Calculated properties

ZrPd2Au (I4/mmm), under an applied pressure of 10 GPa; HISS+SOC; cell volume per atom 16 Å³ per atom
SC16 GaAs (Pa-3), +2% uniaxial strain along [001]; r²SCAN; elastic strain energy 3.039 meV atom⁻¹; stress along the uniaxial loading direction (positive for tension) 2.361 GPa
Fe7Al2 (P-3m1), (0001)-plane biaxial strain: +2.4%; r2SCAN-L; theoretical bandgap energy 0.0 eV
Pb3SnSe2S2 (C2/m); PBEsol; Voigt–Reuss–Hill shear modulus 30.55 GPa; aggregate Young's modulus Y (VRH) 77.58 GPa; largest normal-mode wavenumber at the simulation cell's Brillouin-zone center 197.4 1/cm; ΔE_mix vs. C2/m Pb3SnS4 and C2/m Pb3SnSe4 6.599 meV atom⁻¹; Voigt-Reuss-Hill Poisson ratio ν_VRH 0.270; longitudinal wave speed cL in a polycrystal 3.583 km/s
Ti5WSb2 (P-4m2); PBEsol; K0 151 GPa
Y2GaSi2 (P4/mbm); HSE06; K0 76 GPa
WAlO4 (Cmmm); mBEEF; cell volume per atom 10 Å³ per atom [lab value: WAlO4 (C2/m): volume = 9.78 Å³/atom (diffraction)]
LiHfRhPb (F-43m); DD-r2SCANH; theoretical smallest direct gap 1.953 eV
NaAlPH (P6_3mc), under an applied pressure of 7.5 GPa; r2SCAN0; theoretical bandgap energy 3.7 eV
In4Al2AsP5 (P3m1); PBEsol; formation enthalpy -0.3 eV atom⁻¹
YTeF (P6_3mc); HSE06; theoretical smallest direct gap 2.284 eV
SnC (tin carbide) (P3m1); PBEsol; theoretical bandgap energy 0.8 eV